trigonal VSn2S4Se2 [P3m1] / DFT-PBEsol / N(E) within ~0.2 eV of EF: 0.311 states/eV per atom / degree of spin polarisation around EF: 76.97 % / maximum atom-resolved spin moment: 1.490 μB
tetragonal Co3Fe [P4/mmm] / DFT-PBE (remark: not the ground state) / total magnetic moment per atom: 1.00 Bohr magnetons per atom
hexagonal TiNbAlC [P-6m2], biaxial ε∥ = -0.8%, (0001) plane / DFT-r2SCAN / cell parameter a: 3.044 Å / unit-cell edge length c: 13.94 Å / D_calc: 5.335 g/cm^3 / average nearest-neighbor distance: 2.311 Å / shortest bond length from Nb to its first coordination sphere: 2.188 Å / longest Nb–neighbour distance in the first coordination sphere: 2.188 Å
rhombohedral Cd5STe4 [R3m], ε_[11-20] = +1.6%, uniaxial / DFT-PBEsol / calculated band gap: 0.23 eV
trigonal ReSTe [P3m1] / PBE+D3(BJ) / volume: 20.1 Å³/atom [observed: ReSTe (F-43m): volume = 21.11 Å³/atom (296 K, diffraction)]
monoclinic BiSb3Se2Te4 [Pm] / PBE+D3(BJ) / D_calc: 6.830 g/cm^3 / average nearest-neighbor distance: 2.988 Å / cell parameter a: 7.308 Å / b-axis length: 4.215 Å / unit-cell edge length c: 10.10 Å / lattice parameter β (conventional cell): 103.9 °
hexagonal Hf2TaNbN4 [P-6m2], P-6m2 ordered phase, 20% dissimilar pairs / PET-MAD-S 1.6 (machine-learned potential) / polycrystalline shear wave velocity: 3.762 km/s / Debye temperature from elastic constants: 555.3 K
GaAs, biaxial ε∥ = +1%, (110) plane / DFT-PBEsol (remark: doubtful: the gap is so narrow that the bands may be inverted) / mh* (harmonic average over directions): 0.046 m₀ [observed: unstrained GaAs (F-43m): hole mass = 0.5 m_e (averaged)]